Q: What does DFT-PBEsol give for Ni3Cu4 (space group I4/mmm, No. 139) (under 16 GPa pressure)?
A: The lattice constant a is 2.430 Å, the lattice constant c is 24.05 Å, the density is 10.07 g/cm³, the mean distance to the nearest neighbour is 2.411 Å, the shortest distance from Cu to its first shell of neighbours is 2.422 Å and the longest distance from Cu to its first shell of neighbours is 2.459 Å.

Task: estimate the DFT-PBEsol result for HfSnO4 (space group Cmmm) (at 2.5 GPa).
Answer: volume 12 Å³/atom

Task: estimate the DFT-PBE result for Ga4Al3N3As4 (space group R3m).
Answer: volume 18 Å³/atom

Task: estimate the PET-MAD-S 1.6 (machine-learned potential) result for MgGeCS (space group Pmm2, No. 25) (remark: without LO-TO splitting).
Answer: highest zone-center phonon 692 cm-1

In the lab, unstrained LuVO4 (I41/amd) shows a highest zone-centre phonon of 899 cm⁻¹ (Raman).
Task: estimate the PET-OMat-S (machine-learned potential) result for zircon-type LuVO4 (space group I41/amd) (+4.5% uniaxial strain along [001]) (remark: without LO-TO splitting).
Answer: highest zone-center phonon 868 cm-1

Q: What does hybrid DFT (HSE06) give for Cd7S5Se2 (space group I-4m2, No. 119)?
A: The theoretical band gap is 1.9 eV.

Q: What does optB88-vdW give for ordered Ta0.5Nb0.5Ir (space group P4/mmm, No. 123)?
A: The density of states within about 0.2 eV of the Fermi level is 0.793 states/eV per atom.

Q: What does GW (G₀W₀@LDA) give for PbGe2C3 (space group P3m1, No. 156)?
A: The theoretical smallest direct gap is 1.295 eV.

Q: What does r²SCAN+rVV10 give for PbTeO3 (space group P2_1/m, No. 11) (uniaxially strained by -1% along [010])?
A: The hole mass (harmonic mean over directions) is 1.870 m_e, the energy relative to the unstrained cell is 0.397 meV/atom and the uniaxial stress, positive in tension is -0.721 GPa.

Q: What does DFT-PBEsol give for EuSrVO4 (space group I4mm, No. 107) (uniaxially strained by -1% along [100])?
A: The largest spin moment on one atom is 6.417 μB, the energy relative to the unstrained cell is 1.080 meV/atom and the uniaxial stress, positive in tension is -2.566 GPa.

Task: estimate the DFT-PBE result for RbBa2PCl2 (space group P-6m2).
Answer: lowest optical phonon at the zone centre (negative if imaginary) 31.67 cm⁻¹

Q: What does DFT-PBEsol give for an atomically thin sheet of Cr2F3Cl3?
A: The theoretical band gap is 1.5 eV.

Q: What does DFT (r2SCAN) give for CaPbZrTiO6 (space group P4mm)?
A: The electron effective mass is 0.84 m_e.

Q: What does DFT (r2SCAN) give for BaPbTi2O6 (space group P4/mmm, No. 123) (remark: doubtful: it includes the strain energy of another functional's geometry)?
A: The formation energy is -3.0 eV/atom.

Q: What does DFT-PBE give for Pb5S4Se (space group Immm)?
A: The formation energy is -0.5 eV/atom.

Q: What does PBE+D4 give for ordered Ga0.5In0.5P0.25As0.75 (space group Cm, No. 8) (remark: doubtful: it includes the strain energy of another functional's geometry)?
A: The formation energy is -0.2 eV/atom.